First-principles data

compound & space group & system & theory & remark & result & measured \\
\hline
SnGeGaSb3Te8 & Pm & - & PBE+D3(BJ) & - & near-Fermi-level density of states (DOS, window half-width ≈ 0.4 eV) 0.400 states/eV per atom & - \\
WTi3O8 & #21 & +1.5% biaxial strain parallel to (010) & PW91 & doubtful: the average over energy may be far from the value at the Fermi level itself, and can even change the other way & near-Fermi-level density of states (DOS, window half-width ≈ 0.4 eV) 0.482 states/eV per atom; near-E_F spin polarization 38.04 % & - \\
TaCr5N6 & #187 & - & LAK & - & near-Fermi-level density of states (DOS, window half-width ≈ 0.4 eV) 0.683 states/eV per atom & - \\
Li2MnTa3O8 & #160 & - & rSCAN & - & near-Fermi-level density of states (DOS, window half-width ≈ 0.4 eV) 0.276 states/eV per atom; near-E_F spin polarization 8.03 %; largest single-site spin moment (m_max) 4.311 Bohr magnetons & - \\
V4AlC3 & #194 & lattice fixed to that of Nb4AlC3 & GGA-PBE & - & near-Fermi-level density of states (DOS, window half-width ≈ 0.4 eV) 0.772 states/eV per atom & - \\
Ni5Ge3 & #15 & - & LDA & - & near-Fermi-level density of states (DOS, window half-width ≈ 0.4 eV) 0.524 states/eV per atom & - \\
PtNiSi2 & #6 & - & r²SCAN & - & near-Fermi-level density of states (DOS, window half-width ≈ 0.4 eV) 0.277 states/eV per atom & - \\
NiMn & Amm2 & at 15 GPa & GGA-PBEsol & - & near-Fermi-level density of states (DOS, window half-width ≈ 0.4 eV) 1.289 states/eV per atom; largest single-site spin moment (m_max) 1.351 Bohr magnetons & - \\
ordered Nb0.75Ta0.25O2 & #21 & -2% biaxial strain parallel to (100) & GGA-PBEsol & doubtful & near-Fermi-level density of states (DOS, window half-width ≈ 0.4 eV) 0.202 states/eV per atom & - \\
SbB3N4 & #38 & - & LDA & - & near-Fermi-level density of states (DOS, window half-width ≈ 0.4 eV) 0.231 states/eV per atom & - \\
Ti2NbVO8 & #71 & -0.8% biaxial strain parallel to (010) & PBE+rVV10L & - & near-Fermi-level density of states (DOS, window half-width ≈ 0.4 eV) 0.351 states/eV per atom; near-E_F spin polarization 74.03 %; largest single-site spin moment (m_max) 1.477 Bohr magnetons & - \\
HfTi3Nb2N6 & P4/mmm & - & rev-vdW-DF2 & - & near-Fermi-level density of states (DOS, window half-width ≈ 0.4 eV) 0.436 states/eV per atom & - \\
ThCr2Si2-type LaCo2P2 & #139 & ferromagnetic (001) planes stacked antiferromagnetically & GGA-PBE & - & near-Fermi-level density of states (DOS, window half-width ≈ 0.4 eV) 0.729 states/eV per atom; largest single-site spin moment (m_max) 0.536 Bohr magnetons; ΔE vs. the FM-initialized calculation 4.81 meV per Co atom & LaCo2P2 (tetragonal, I4/mmm): ordered moment = 0.4 μB (for Co) \\
CoNiSi4 & #166 & under biaxial strain of -2.4% in the (0001) plane, other dimensions fixed & GGA-PBEsol & - & near-Fermi-level density of states (DOS, window half-width ≈ 0.4 eV) 0.177 states/eV per atom; strain energy E_s 21.89 meV/atom; ⟨σ_∥⟩ (tension positive) -12.00 GPa & - \\
ZrWAlC & #164 & P3m1 ordered phase, 17% dissimilar pairs & r²SCAN & - & near-Fermi-level density of states (DOS, window half-width ≈ 0.4 eV) 0.367 states/eV per atom; ΔE relative to the P-6m2 configuration -1.306 meV/atom & - \\
carrollite (CuCo2S4) & - & - & r²SCAN & - & near-Fermi-level density of states (DOS, window half-width ≈ 0.4 eV) 0.435 states/eV per atom & - \\